First-principles data

[r2SCAN] barium magnesium antimonide Ba2MgSb2 in Cmc21, no. 36: volume = 39 Å³ per atom
[HSE06] BiO2 in C2/c, +2% uniaxial strain along [001]: volume = 15 Å³ per atom; vs experiment: unstrained BiO2 (C2/c): volume = 13.98 Å³/atom (diffraction)
[mBEEF] RhPtAl2 intermetallic in Pmmm, no. 47: volume = 14 Å³ per atom
[r2SCAN] tin zinc nitride Sn2ZnN in C2/m, no. 12: volume = 18 Å³ per atom
[PBEsol] nickel selenide in P42/mmc, no. 131: volume = 18 Å³ per atom; vs experiment: NiSe (P63/mmc): volume = 15.51 Å³/atom (diffraction)
[r2SCAN+D3(BJ)] francium potassium lanthanum iodide Fr2KLaI6 in Fm-3m, no. 225: volume = 53 Å³ per atom
[TM] tantalum silicide TaSi in P-6m2, no. 187: volume = 16 Å³ per atom
[SCAN+rVV10] NiGe in Pmmn: volume = 13 Å³ per atom; vs experiment: NiGe (Pnma): volume = 13.40 Å³/atom (diffraction)
[PBEsol] TiMoRu3Co3 in P4mm: volume = 12 Å³ per atom
[r2SCAN] ZrTiAg in P4/nmm: volume = 19 Å³ per atom
[r2SCAN] lanthanum platinum magnesium nitride La2PtMgN in P4/mmm, no. 123: volume = 21 Å³ per atom
[PBEsol] scandium titanium nitride ScTi2N in Cmmm, no. 65: volume = 15 Å³ per atom